Computed values

With DFT-PBEsol, we obtain for Li2FeP2S6 [P312, #149] a lattice parameter a of 5.929 Å and a c-axis length of 6.465 Å.
With DFT-PBEsol, we obtain for inverse Heusler Mn2RuSi [F-43m, #216] (remark: doubtful) a lattice parameter a of 5.718 Å, a density of 8.491 g/cc, a mean nearest-neighbor separation of 2.476 Å and a minimum distance between any two atoms of 2.476 Å. Experimentally, Mn2RuSi (F-43m) has a = 5.826 Å.